Simulation summary

Crystal  Space group  Case  Functional  Remark  Result  experiment
Ge4Si3C3  R3m, no. 160  pressurized to 3 GPa  GFN1-xTB (tight binding)  -  density of states within about 0.2 eV of the Fermi level 0.394 states/eV per atom  -
MoReS3Se  Pmm2, no. 25  ε_[010] = -1.6%, uniaxial  optB88-vdW  -  theoretical band gap 0.0 eV  -
CdZn3S4  P3m1  +2.25% shear strain between [0001] and [11-20]  MACE-MPA-0 (machine-learned potential)  -  energy relative to the unstrained cell 0.718 meV/atom; shear stress 0.473 GPa  -
B2NAs  P-6m2, no. 187  -  GFN1-xTB (tight binding)  doubtful: it relaxed to a cell whose proportions differ from the given one's by over 8%  volume 12 Å³/atom  -
Sr2PH  P3m1, no. 156  -  vdW-DF-cx  -  volume 29 Å³/atom  -
rutile (titanium dioxide)  -  +1.5% biaxial strain parallel to (001), zero out-of-plane strain  DFT (PBE)  -  energy relative to the unstrained cell 5.539 meV/atom; mean in-plane stress, positive in tension 5.777 GPa  -
magnesium metagermanate  C2/m, no. 12  fixed MgSiO3 cell  optB88-vdW  -  theoretical band gap 3.1 eV  unstrained MgGeO3 (Pbca): optical gap = 5.68 eV (polycrystal, 295 K, diffuse reflectance)
MgZn3Te4  P63mc  -  DFT-LDA  -  hole mass (harmonic mean over directions) 0.264 m_e  -
MnFeGe2  P6/mmm, no. 191  (0001) in-plane biaxial strain of -0.5%  DFT-LDA  -  density of states within about 0.4 eV of the Fermi level 0.935 states/eV per atom; spin polarisation near the Fermi level -10.90 %; largest spin moment on one atom 1.318 μB; energy relative to the unstrained cell 0.828 meV/atom; mean in-plane stress, positive in tension -2.044 GPa  -
Cd3SeTe2  Imm2, no. 44  -  DFT-LDA  -  bulk modulus 50 GPa  -
GaNbS2Se2  P3m1  on the lattice of ScNbS2Se2  PBE+D3(BJ)  -  density of states within about 0.2 eV of the Fermi level 0.841 states/eV per atom  -
HfNb3N4  P-6m2, no. 187  -  MACE-MPA-0 (machine-learned potential)  without LO-TO splitting  highest zone-center phonon 611 cm-1  -
YHf2Zr  P-6m2  at 1 GPa  vdW-DF-C09  -  volume 23 Å³/atom  -
zirconium carbide  P63mc, no. 186  -  DFT (PBEsol)  -  volume 16 Å³/atom  ZrC (Fm-3m): volume = 12.98 Å³/atom (298 K, diffraction)
titanium orthosilicate  Cmmm, no. 65  -  r2SCAN meta-GGA  -  electron effective mass 0.91 m_e  -
Ti2Ru4RhAl3  P4mm, no. 99  -2.25% biaxial strain parallel to (110), zero out-of-plane strain  DFT (PBEsol)  doubtful  energy relative to the unstrained cell 25.20 meV/atom  -